formula & space group & case & theory & MLIP-BTE fraction of phonon thermal conductivity arising from intermode tunneling at room temperature [%] & τ$_{4ph}$⁻¹/τ$_{tot}$⁻¹ for heat-carrying phonons at room temperature (machine-learned potential, Boltzmann equation) [%] & κ-weighted median phonon MFP (MLIP, BTE, 300 K) [nm] & MLIP lattice thermal conductivity in the a direction at room temperature from the phonon BTE [W/m-K] & b-axis lattice thermal conductivity at room temperature (machine-learned interatomic potential, phonon BTE) [W/m-K] & κ$_{L}$ along c at room temperature (MLIP-BTE) [W/m-K] & measured \\
\hline
CuGaS$_{2}$ & I$\bar{4}$2d, no. 122 & temperature: 300 & Boltzmann equation in PET-MAD, on a structure that the potential relaxed and DFT didn't & 2.13 & 16.7 & 152.9 & 7.58 & 7.58 & 7.68 & thermal conductivity = 9.3 W/(m K) (295 K) \\
Zn$_{3}$BeS$_{4}$ & I$\bar{4}$2m, no. 121 & temperature: 300 & Boltzmann equation in PET-MAD, on a structure that the potential relaxed and DFT didn't & 0.44 & 9.4 & 220.1 & 19.07 & 19.07 & 17.51 & - \\
scheelite-type CaMoO$_{4}$ & I4$_{1}$/a, no. 88 & temperature: 300 & Boltzmann equation in PET-MAD, on a structure that the potential relaxed and DFT didn't & 11.47 & 6.3 & 11.9 & 3.62 & 3.62 & 3.12 & thermal conductivity = 3.95 W/(m K) (in the basal plane, 295 K, quoted from Flournoy and Brixner 1965), thermal conductivity = 3.8 W/(m K) (tetragonal, along c, 300 K) \\
La$_{2}$O$_{2}$S & P$\bar{3}$m1, no. 164 & temperature: 300 & Boltzmann equation in PET-OMat, on a structure that the potential relaxed and DFT didn't & 1.40 & 4.7 & 61.0 & 9.32 & 9.32 & 6.96 & thermal conductivity = 0.05 W/(cm K) (hexagonal, single crystal) \\
triclinic Mg$_{2}$B$_{2}$O$_{5}$ & - & temperature: 300 & Boltzmann equation in PET-MAD, on a structure that the potential relaxed and DFT didn't & 6.46 & 9.0 & 20.7 & 9.81 & 7.92 & 7.36 & - \\
ordered MgTe$_{0.75}$Se$_{0.25}$ & P$\bar{4}$m2, no. 115 & temperature: 300 & Boltzmann equation in PET-MAD, on a structure that the potential relaxed and DFT didn't & 0.71 & 13.8 & 131.5 & 12.09 & 12.09 & 10.99 & - \\
ZnGa$_{2}$Se$_{4}$ & I$\bar{4}$, no. 82 & temperature: 300 & Boltzmann equation in PET-MAD, on a structure that the potential relaxed and DFT didn't & 0.71 & 6.9 & 109.7 & 7.72 & 7.72 & 9.99 & - \\
Ag2InAlSe4 & I-4 & temperature: 300 & Boltzmann equation in PET-MAD, on a structure that the potential relaxed and DFT didn't & 10.63 & 31.1 & 27.9 & 0.96 & 0.96 & 0.84 & - \\